crystal, symmetry, system, functional, remark, result, experiment
CoNiB, "Ima2, #46", "(010) slab, slab thickness = 9.8 Å", GGA-PBEsol, -, density of states within about 0.2 eV of the Fermi level 0.954 states/eV per atom; spin polarisation near the Fermi level -16.60 %; largest spin moment on one atom 1.228 μB, -
rock-salt HfC, -, "substitutional Sc on the Hf site, substituted fraction x = 1/16", DFT-LDA, -, lattice constant a 4.578 Å; mean distance from the doped site to its 6 nearest neighbours 2.306 Å; change in volume per atom -0.033 %, -
Fe3Co4Ni5, Pm, -, LAK, doubtful: it includes the strain energy of another functional's geometry, formation energy 0.0 eV/atom, -
NiTe, -, "(10-10) slab, ~14 Å thick", GGA-PBEsol, -, density of states within about 0.2 eV of the Fermi level 0.609 states/eV per atom, -
WMoGeSi3, "Amm2, #38", -, SCAN, doubtful: it includes the strain energy of another functional's geometry, formation energy -0.3 eV/atom, -
beta-Hg, -, "(101) slab, slab thickness = 12.5 Å", GGA-PBE, -, calculated band gap 0.0 eV, "bulk Hg (β, I4/mmm): band gap = 0 eV (a metal, no gap)"
Al4In2As5P, "Cm, #8", -, GGA-PBEsol, doubtful: it includes the strain energy of another functional's geometry, formation energy -0.4 eV/atom, -
tetradymite-type Sb2SeTe2, -, "neutral Se vacancy, 35-atom simulation cell", PBE0, "doubtful: the step to a band edge, which was taken from another method's bands, may not hold here", calculated widest gap near the Fermi level 1.089 eV; calculated gap between filled and empty levels 1.089 eV, "undoped Sb2SeTe2 (R-3m): band gap = 0.34 eV (296 K, optical transmission)"